{"compound": "Ni2GeO4", "space_group": "Fd-3m", "system": "-1% biaxial strain in the (001) plane", "method": "r²SCAN+rVV10", "atomic volume [A^3/atom]": 9.7}
{"compound": "Nb4W", "space_group": "I4/m", "method": "r²SCAN", "atomic volume [A^3/atom]": 17.5}
{"compound": "CuAsS", "space_group": "P3̄m1", "method": "optPBE-vdW", "atomic volume [A^3/atom]": 20.3, "measured": "CuAsS (Pnma): volume 19.37 Å³/atom (diffraction)"}
{"compound": "CaCu₂Sn", "space_group": "R3̄m", "method": "HSE", "atomic volume [A^3/atom]": 21.1}
{"compound": "AuCoSe2", "space_group": "P63/mmc", "method": "BLYP+U", "atomic volume [A^3/atom]": 22.0}
{"compound": "RhSn", "space_group": "P63/mmc", "method": "r²SCAN", "atomic volume [A^3/atom]": 19.0, "measured": "RhSn (P213): volume 16.92 Å³/atom (diffraction)"}
{"compound": "cadmium selenide", "space_group": "R3m", "method": "PET-MAD-S 1.6 (machine-learned potential)", "atomic volume [A^3/atom]": 28.8, "measured": "CdSe (P63mc): volume 28.05 Å³/atom (diffraction)"}
{"compound": "Ag₂Ni₃As", "space_group": "R3̄m", "method": "optB88-vdW", "atomic volume [A^3/atom]": 13.9}
{"compound": "ReB2-type ruthenium diboride", "space_group": "P6₃/mmc", "system": "-1% uniaxial deformation along [0001]", "method": "DFT-LDA", "atomic volume [A^3/atom]": 8.6, "measured": "unstrained RuB2 (Pmmn): volume 8.97 Å³/atom (diffraction)"}
{"compound": "GeIBr₂", "space_group": "C2/m", "system": "at 4 GPa", "method": "HSE06+D3", "atomic volume [A^3/atom]": 30.6}
{"compound": "W₃MoS₈", "space_group": "P6̄m2", "method": "rVV10", "atomic volume [A^3/atom]": 18.6}
{"compound": "SnHgS2", "space_group": "R3m", "method": "HSE", "atomic volume [A^3/atom]": 26.7}
{"compound": "MgTiRhAl", "space_group": "F4̄3m", "method": "PET-OMAD-S+D3(BJ) (machine-learned potential)", "atomic volume [A^3/atom]": 14.5}
{"compound": "MnPtCu₂", "space_group": "I4/mmm", "method": "r²SCAN", "atomic volume [A^3/atom]": 13.2}
{"compound": "BaAg₂HfSe₄", "space_group": "I222", "method": "GGA-PBEsol", "atomic volume [A^3/atom]": 26.9}
{"compound": "Al₇P₂As₃Bi₂", "space_group": "R3m", "method": "HSE", "atomic volume [A^3/atom]": 24.5}